Calculated properties

CuN3 (I41/a), on the r2SCAN structure by HSE06 (remark: on the structure from r²SCAN, of the electrons alone, at long wavelengths) => refractive index 2.11, n$_{max}$ − n$_{min}$ 0.795
full-Heusler Mn$_{2}$VAl by PET-OMATPES (a learned potential that was trained on r2SCAN), at its own relaxed structure and not DFT's => V/N 14 Å^3/atom
WCl$_{4}$ (C2/m, no. 12) by HSE06+D3 => ΔE$_{f}$ -0.9 eV atom⁻¹ [observed: formation enthalpy -443.1 kJ/mol, or -0.9185 eV/atom (298 K)]
daubréelite (FeCr$_{2}$S$_{4}$) by PBE+D3 (remark: D3 may have made this false) => V/N 17 Å^3/atom [observed: volume 17.83 Å³/atom (diffraction)]
Aurivillius-phase SrBi$_{2}$Nb$_{2}$O$_{9}$ (Cmc2$_{1}$, no. 36) by PBEsol => ΔE$_{f}$ -2.4 eV atom⁻¹
BaSO4 (Pnma) by rVV10 => V/N 15 Å^3/atom [observed: volume 14.44 Å³/atom (diffraction)]
rock-salt AgF (Fm$\bar{3}$m, no. 225) by vdW-DF3-opt2 => V/N 15 Å^3/atom [observed: volume 14.89 Å³/atom (diffraction)]
pyrite-type OsTe$_{2}$ by r2SCAN => E$_{coh}$ 4.35 eV atom⁻¹
szomolnokite (FeSO$_{4}$·H$_{2}$O) by rev-vdW-DF2 (remark: in its own antiferromagnetic order) => net magnetic moment μ 0.0 μ_B/atom
HoPO$_{4}$ (I4$_{1}$/amd, no. 141) by RPBE (remark: without LO-TO splitting) => highest phonon wavenumber at q = 0 (without LO–TO splitting) 994 cm^-1 [observed: highest zone-centre phonon 1055 cm⁻¹ (295 K, micro-Raman)]
InTe (Fm-3m) by MS2 (remark: without LO-TO splitting) => highest phonon wavenumber at q = 0 (without LO–TO splitting) 92 cm^-1
wolframite InTaO4 (P2/c) by HSE06 => computed band gap 5.3 eV